r2SCAN+rVV10 shifted to the HSE06 gap predicts that Ra2CuO2Br (space group No. 166) has a refractive index at 589 nm (across c) of 1.93 and a refractive index at 589 nm (along c) of 1.87.

r2SCAN meta-GGA gives BaGeN (space group C2/m) a calculated band gap of 0.00 eV.

r2SCAN+rVV10 predicts that BiS2 (space group No. 12) has a shear modulus of 20.6 GPa, a Young's modulus of 52.4 GPa, a Poisson ratio of 0.27, a density of 6.29 g/cm³, a hydrostatic bulk modulus of 33.0 GPa and a universal anisotropy index of 2.4. Measurements on it find a bulk modulus of 35.5 GPa (monoclinic high-pressure phase, powder XRD in diamond anvil cell).

r2SCAN meta-GGA gives Pd7As2Te (space group No. 139) an electrons per atom (filled shells, Pd 4d) of 9.2, a band centre from the Fermi level (filled shells, Pd 4d) of -3.15 eV, an electrons per atom (filled shells, As 4s) of 1.6, a band centre from the Fermi level (filled shells, As 4s) of -12.42 eV, an electrons per atom (filled shells, As 4p) of 3.5 and a band centre from the Fermi level (filled shells, As 4p) of -5.08 eV.

r2SCAN meta-GGA predicts that ScPd2Ag (space group P4/mmm) has a mean interband ε2 from 800 to 2500 nm of 27.

r2SCAN meta-GGA gives NdNi2Si2 (space group No. 139) an elastic constant (C11) of 249 GPa, an elastic constant (C12) of 70.6 GPa, an elastic constant (C13) of 96.1 GPa, an elastic constant (C33) of 204 GPa, an elastic constant (C44) of 89.7 GPa and an elastic constant (C66) of 59.2 GPa.

r2SCAN meta-GGA gives Ca3Ir2Zn3 (space group No. 62) a mean Bader basin volume (Ca) of 14.7 Å³, a mean Bader basin volume (Ir) of 31.2 Å³ and a mean Bader basin volume (Zn) of 21.1 Å³.

r2SCAN+rVV10 predicts that C12H26Cl2N2O2 (space group No. 2) has a shear modulus of 7.3 GPa, a Young's modulus of 18.9 GPa, a Poisson ratio of 0.30, a density of 1.41 g/cm³, a hydrostatic bulk modulus of 13.9 GPa and a universal anisotropy index of 1.8.

r2SCAN+rVV10 predicts that HfNF (space group No. 59) has a quadrupole coupling size (N) of 0.261 MHz, a highest NQR line (N) of 0.239 MHz, a field gradient Vzz (F) of 3.37 ×10²¹ V/m² and a field gradient's asymmetry (F) of 0.64.

r2SCAN meta-GGA predicts that Sc5ZrIn4 (space group No. 47) has a nearest neighbours (Sc–In) of 3.09 Å and a nearest neighbours (Sc–Zr) of 3.18 Å.

r2SCAN meta-GGA predicts that Ca3CrTa3N8 (space group R-3m) has a shear modulus of 133 GPa, a Young's modulus of 322 GPa, a Poisson ratio of 0.21, a density of 7.36 g/cm³, a hydrostatic bulk modulus of 184 GPa and a universal anisotropy index of 0.30.

r2SCAN+rVV10 gives CdZnTe2 (space group I-42d) a bulk modulus of 47 GPa.